Computed values

Sn substituting for In in ScIr2In (Fm-3m) (1 in 8) was studied in DFT-PBEsol, where its near-Fermi-level density of states (DOS, window half-width ≈ 0.4 eV) equals 0.463 states/eV per atom.

Nb4Sn8S12Se11Cl (P3m1) was studied in PBEsol+DMFT, where its highest long-lived on-site d-electron moment in the paramagnetic (PM) phase equals 0.368 μB and its largest instantaneous d-shell moment m_inst equals 1.703 μB.

Within r2SCAN+rVV10, a neutral V-on-In antisite in V6MnIn (Pm-3) (32-atom cell, from the pure elements) is found to have a defect formation enthalpy ΔH_f of -0.77 eV.

tin mercury sulfide (SnHgS2) (P-1) was studied in r2SCAN+SOC, where its near-Fermi-level density of states (DOS, window half-width ≈ 0.2 eV) equals 0.326 states/eV per atom.

Within PET-OMat-S (machine-learned potential), La3CuAl3Si2 (P-62m) is found to have a cell volume per atom of 22.0 Å³ per atom.

Within DFT (LDA), a neutral Al vacancy (site 1 of 4) in In2Al4N3P3 (P1) (24-atom cell) is found to have a near-Fermi-level density of states (DOS, window half-width ≈ 0.4 eV) of 0.132 states/eV per atom.

Within MACE-MPA-0 (machine-learned potential), the Ti-Co compound Ti4Co (I4/m) is found to have a cell volume per atom of 15.3 Å³ per atom.

The (010) surface of Sr3Mg2Al4 (C2/m) (9.6 Å film) was studied in hybrid DFT (HSE06) (remark: doubtful: it includes the strain energy of another functional's geometry), where its surface energy equals 0.71 J/m2.

A Cd-for-Ti substitution (7-fold site) in titanium selenide (Ti5Se4) (I4/m) (substituted fraction x = 1/15) was studied in r2SCAN+SOC, where its near-Fermi-level density of states (DOS, window half-width ≈ 0.4 eV) equals 0.716 states/eV per atom.

Within hybrid DFT (HSE06), a neutral Br vacancy defect (6-fold site) in Rb2GeClBr3 (Immm) (simulation box of 35 atoms) is found to have a net μ_spin per cell of 1 μB and a highest spin moment of any atom of 0.145 μB.

Within DFT-PBEsol, the (110) face of V-W compound V4W5 (I4/mmm) (13.0 Å thin film) is found to have a near-Fermi-level density of states (DOS, window half-width ≈ 0.2 eV) of 0.783 states/eV per atom.

Within hybrid DFT (HSE06), the (100) face of Mg-Ag-Cu compound MgAg2Cu (I4/mmm) (10.0 Å thin film) is found to have a theoretical band gap of 0.00 eV.

ordered Cs2PdTe1.5Se0.5 (Pm) was studied in DFT (r2SCAN) (remark: doubtful: the cell and its end members may not have kept one structure), where its E_mix (ref. Cs2PdTe2 and Cs2PdSe2, both Pbam) equals 6.106 meV/atom.

the Nb3CN2(001) surface (Immm) (4.7 Å thin film) was studied in DFT (r2SCAN), where its surface energy equals 2.10 J/m2.

Ge6SnSe8 (R-3) was studied in rVV10, where its lowest zone-centre optic mode frequency (negative when imaginary) equals 44.16 cm⁻¹.

The (11-20) face of cesium gold fluoride (CsAuF6) (R-3) (4.0 Å thin film) was studied in DFT (r2SCAN), where its surface energy equals 0.11 J/m2.

A P-for-N substitution in nickel nitride (Ni3N) (P6322) (16.7% P-doped) was studied in SOGGA, where its near-Fermi-level density of states (DOS, window half-width ≈ 0.4 eV) equals 0.686 states/eV per atom.

A Sb-for-Sn substitution in ordered CaSn0.75Ge0.25N2 (R-3m) (substituted fraction x = 1/6) was studied in DFT-PBEsol, where its theoretical widest gap in the density of states around E_F equals 1.213 eV and its theoretical energy of the lowest unoccupied state relative to the highest occupied state equals 0.000 eV.

Within HSEsol, titanium vanadium tin sulfide (Ti2VSn2S10) (C2/m) is found to have a theoretical band gap of 0.64 eV.

The (001) face of La-Rh-In compound LaRhIn2 (Cmcm) (7.9 Å thin film) was studied in r2SCAN+SOC, where its near-Fermi-level density of states (DOS, window half-width ≈ 0.2 eV) equals 0.640 states/eV per atom.

Within DFT (r2SCAN), a vanadium-for-Mn substitution in Cu2Sb-type MnAlGe (substituted fraction x = 1/8) is found to have a near-Fermi-level density of states (DOS, window half-width ≈ 0.4 eV) of 0.332 states/eV per atom, a DOS spin polarization near E_F of 16.72 %, a net μ_spin per cell of 17.52 μB and a highest spin moment of any atom of 2.694 μB.

A C-for-N substitution (site 3 of 4) in ordered Sc0.75In0.25N (Cmmm) (substituted fraction x = 1/16) was studied in DFT-PBEsol (remark: doubtful), where its net μ_spin per cell equals 0.355 μB and its highest spin moment of any atom equals 0.138 μB.

The (010) face of barium gold tin sulfide (BaAu2SnS4) (I222) (11.5 Å thin film) was studied in DFT (r2SCAN), where its conduction band minimum below the vacuum level equals 4.25 eV.

Within BEEF-vdW, ordered AlP0.4As0.6 (C2) (remark: doubtful) is found to have an electron effective mass m* of 0.33 mₑ.

Within MS-PBEl, the (100) face of platinum silicide (PtSi) (I4/mcm) (8.2 Å thin film) is found to have a work function of 4.58 eV. In experiments on PtSi (Pnma), the work function is 5.4 eV (approximate mid-value of reported values).

The (010) face of barium silicide (BaSi) (Pnma) (4.1 Å thin film) was studied in DFT (r2SCAN), where its near-Fermi-level density of states (DOS, window half-width ≈ 0.2 eV) equals 0.923 states/eV per atom.

Within hybrid DFT (HSE06), iron copper sulfide (FeCu4S4) (I-42m) is found to have a near-Fermi-level density of states (DOS, window half-width ≈ 0.4 eV) of 0.250 states/eV per atom, a DOS spin polarization near E_F of 75.12 % and a highest spin moment of any atom of 3.530 μB.

A Cl-for-F substitution in HgGeF6 (R-3) (substituted fraction x = 1/24) was studied in hybrid DFT (HSE06), where its cell parameter a equals 5.435 Å, its lattice parameter c equals 14.31 Å, its average distance from the dopant site to its nearest neighbor equals 2.320 Å and its volume change per atom equals 3.849 %.

Within vdW-DF3-opt2, ordered Hf0.5Zr0.5As0.5P0.5 (P-3m1) (remark: doubtful: it includes the strain energy of another functional's geometry) is found to have a formation energy per atom of -1.31 eV per atom.

Within DFT-PBEsol, the NaSnF2Br(010) surface (P21/m) (6.1 Å thin film) is found to have an ionization potential (IP) of 5.58 eV.

Within vdW-DF2, CuInSeS (P1) is found to have a theoretical band gap of 0.00 eV. Experiment gives CuInSeS (alloy, I-42d) a band gap of 1.2 eV.

Hf4TaSSe9 (P1) was studied in HSE06+D3(BJ), where its near-Fermi-level density of states (DOS, window half-width ≈ 0.4 eV) equals 0.210 states/eV per atom.